{"formula": "NaTl2CrCl6", "sg": "#164", "xc": "AM05", "magnetic moment [μ_B/atom]": 0.30}
{"formula": "(010) monoclinic La2MnNiO6 surface", "case": "10.8 Å slab", "xc": "PBEsol+U", "magnetic moment [μ_B/atom]": 0.50}
{"formula": "(100) Fe2AlB2 surface", "sg": "#127", "case": "8.3 Å slab", "xc": "DFT (r2SCAN)", "magnetic moment [μ_B/atom]": 0.67}
{"formula": "(101) FePt4Zn surface", "sg": "#123", "case": "10.6 Å slab", "xc": "DFT (r2SCAN)", "magnetic moment [μ_B/atom]": 0.67}
{"formula": "(110) ScHfRhCo surface", "sg": "#216", "case": "11.2 Å slab", "xc": "hybrid DFT (HSE06)", "magnetic moment [μ_B/atom]": 0.17}
{"formula": "Np2Se5", "sg": "#137", "xc": "optB86b-vdW+SOC", "remark": "doubtful: the k-mesh, or the interpolation on it, may be too coarse", "magnetic moment [μ_B/atom]": 0.79}
{"formula": "Fe3Si", "sg": "#225", "xc": "DFT-PBEsol", "magnetic moment [μ_B/atom]": 1.18, "experimental value": "saturation moment per atom 1.2 μB (saturation magnetization)"}
{"formula": "(100) FeIr2Rh surface", "sg": "#119", "case": "7.5 Å slab", "xc": "DFT-PBEsol", "magnetic moment [μ_B/atom]": 0.84}
{"formula": "LaMn3Ge2", "sg": "P63/mmc", "case": "(10-10) surface, 10.5 Å film", "xc": "DFT-PBEsol", "remark": "doubtful", "magnetic moment [μ_B/atom]": 0.83}
{"formula": "ZrV2Te6", "sg": "#12", "xc": "r2SCAN+D3(BJ)", "magnetic moment [μ_B/atom]": 0.35}
{"formula": "L21 NbCo2Al", "xc": "DFT (LDA)", "magnetic moment [μ_B/atom]": 0.44, "experimental value": "saturation moment per atom 0.338 μB (L2_1)"}
{"formula": "(001) Fe2IrRh6 surface", "sg": "#12", "case": "12.9 Å slab", "xc": "DFT (r2SCAN)", "magnetic moment [μ_B/atom]": 0.95}
{"formula": "CaMn2NP", "case": "film with its surfaces parallel to the (100) planes, thickness t ≈ 7 Å (ordered-cell indices), Fe substitution at the outermost Mn sites", "xc": "DFT-PBEsol", "magnetic moment [μ_B/atom]": 0.33}
{"formula": "(100) Sr3Cr2O8 surface", "sg": "#5", "case": "12.9 Å slab", "xc": "DFT-PBEsol", "magnetic moment [μ_B/atom]": 0.15}
{"formula": "(110) Zr2TiAl surface", "sg": "#225", "case": "4.8 Å slab", "xc": "TM", "magnetic moment [μ_B/atom]": 0.63}
{"formula": "NiAu2", "sg": "C2/m", "case": "(001) surface, 6.7 Å film", "xc": "HISS", "magnetic moment [μ_B/atom]": 0.34}